DFT results

DFT-PBEsol predicts that MgCd2Te3 (space group Cc) has a calculated lowest direct bandgap of 1.235 eV. PBEsol+SOC predicts that NpSn3 (space group P4/mmm) has a calculated energy gap of 0.00 eV. Experiment gives NpSn3 (Pm-3m) a band gap of 0 eV (a metal, no gap).